Computed values

Task: estimate the HSE result for CsFeF₆ (space group R3̄, No. 148) (remark: the magnetic order is undecided).
Answer: net magnetization 0.0 μB/atom

Q: What does r²SCAN give for SnO (space group P212121)?
A: The volume per atom is 20 Å3/atom.
In the lab, SnO (P4/nmm) shows a volume of 18.13 Å³/atom (296 K, diffraction).

Q: What does Boltzmann equation in PET-MAD, on a structure that the potential relaxed and DFT didn't give for Ti₂NiPtGe₂ (space group P4̄m2, No. 115) (temperature: 300)?
A: The fractional contribution of the wave-like channel to κph at T = 300 K from the BTE using a machine-learning potential (MLP) is 0.57 %, the fractional four-phonon scattering rate Γ4/Γ_tot of heat-carrying phonons at 300 K from the Boltzmann transport equation (BTE) using an ML interatomic potential is 2.8 %, the κ-weighted median phonon MFP (MLIP, BTE, 300 K) is 81.9 nm, the κ_lat (a axis, 300 K, MLIP-BTE) is 12.74 W/m·K, the κL along b at 300 K (BTE, MLIP) is 12.74 W/m·K and the phonon thermal conductivity along the c axis at 300 K from the BTE with an ML potential is 10.37 W/m·K.

Task: estimate the r²SCAN result for Pt2HfAl (space group P63/mmc).
Answer: E_form -1.2 eV per atom

Task: estimate the r2SCAN+rVV10 result for HgZn₂Be₇Te₁₀ (space group P4̄m2, No. 115).
Answer: E_form -0.4 eV per atom

Task: estimate the r²SCAN result for defect pyrochlore silver metaantimonate (remark: without LO-TO splitting).
Answer: top zone-centre optical mode 818 1/cm

Task: estimate the r²SCAN result for the (010) surface of Ti2VC3 (space group Immm).
Answer: work function 4.1 eV

Q: What does G0W0 with spin-orbit coupling give for tetragonal zircon bismuth orthovanadate?
A: The calculated electronic band gap is 4.0 eV.